Simulation summary

Compound  Symmetry  Case  Method  Remark  ΔH$_{f}$ [eV/atom]  experiment
H3 Na2 Rb1  Immm  -  SOGGA  doubtful: it includes the strain energy of another functional's geometry  -0.16  -
FeCuPt3Pd4  Fmm2  -  SevenNet-0 (machine-learned potential)  -  -0.07  -
Ba3 Pd1 Sr2  Immm  -  HSE06 hybrid DFT  doubtful: it includes the strain energy of another functional's geometry  -0.26  -
O1 Ti5  C2/c  -  OFR2  doubtful: it includes the strain energy of another functional's geometry  -1.00  -
Cr1 H6 K3  Fm$\bar{3}$m  -  MACE-MPA-0 (machine-learned potential)  -  -0.22  -
Cu3AuIn8  P422  -  HSE06 hybrid DFT  -  -0.09  -
ordered Zr$_{0.75}$Ti$_{0.25}$PtPd$_{2}$  I4/mmm  -  r2SCAN+SOC  -  -0.89  -
Ga2 Ge2 In1 Lu3 Ni1  Amm2  -  r2SCAN meta-GGA  -  -0.59  -
ordered MgIn$_{0.75}$Ga$_{0.25}$  P4/mmm  -  r2SCAN+rVV10  -  -0.13  -
Ru1 V5 W4  P4/mmm  -  HSE06 hybrid DFT  doubtful: it includes the strain energy of another functional's geometry  -0.20  -
gamma-caesium lead iodide  -  -  GGA-PBEsol  -  -1.21  formation enthalpy = -538.9 kJ/mol (solution calorimetry in DMSO)
Ag3 As8 Ba4 Cu4 Li1  I$\bar{4}$2m  -  r2SCAN meta-GGA  -  -0.67  -
Ca1 Y1 Zn4  Immm  -  GGA-PBEsol  -  -0.33  -
Al1 Fe1 Ga1 Ta6  P$\bar{6}$  -  LAK  doubtful: it includes the strain energy of another functional's geometry  -0.12  -
Al1 Cu4 Ti2 W1  P2$_{1}$/m  -  OFR2  doubtful: it includes the strain energy of another functional's geometry  -0.03  -
Ga5 In1 S4 Se1 Te1  Cm  -  rev-vdW-DF2  -  -0.59  -
CaFePN  P4/nmm  -  MACE-MPA-0 (machine-learned potential)  -  -0.97  -
ordered Cu$_{2}$ZnSi$_{0.5}$Ge$_{0.5}$S$_{4}$  C2  -  HSE06 hybrid DFT  doubtful: it includes the strain energy of another functional's geometry  -0.62  -
Sc2Ti2Ni8Al3Ga  Cm  -  HSE06 hybrid DFT  doubtful: it includes the strain energy of another functional's geometry  -0.58  -
Nb1 Ta1 V1 W1  F$\bar{4}$3m  -  HSE06 hybrid DFT  doubtful: it includes the strain energy of another functional's geometry  0.00  -
Co2 Cu2 Fe1 Pt4  Cm  -  MACE-MPA-0 (machine-learned potential)  -  -0.09  -
corundum-type Ti2O3  R-3c  -  HSE06 hybrid DFT  -  -3.04  formation enthalpy = -1520.9 kJ/mol (β, 298 K)
ordered Al$_{2}$Se$_{0.5}$S$_{1.5}$Te  Cm  -  MS0  -  -0.97  -
CuC3NH4I  P-1  sheet, 1 layer  PET-MAD-S 1.6+D3(BJ) (machine-learned potential)  -  -0.13  -
Bi1 Ga1 In2 S6  P2$_{1}$/m  -  r2SCAN+D4  -  -0.78  -
Cu2 Sn3  R$\bar{3}$c  -  BEEF-vdW  doubtful: it includes the strain energy of another functional's geometry  0.10  -
ordered Na$_{0.75}$Li$_{0.25}$CN  Pm  -  GGA-PBEsol  -  -0.13  -
B1 K2 Na1 P2  C2/m  -  DFT-LDA  -  -0.41  -
HfTa2NbC4  R3m  -  DFT-LDA  doubtful: it includes the strain energy of another functional's geometry  -0.82  -
ordered IrSbSe$_{0.25}$S$_{0.75}$  R3  -  revTPSS  doubtful: it includes the strain energy of another functional's geometry  -0.45  -
Ca5 Ir3 O12  P$\bar{6}$2m  -  r2SCAN meta-GGA  -  -2.14  -
AgTeSe4  P2/c  -  optPBE-vdW  doubtful: it includes the strain energy of another functional's geometry  0.10  -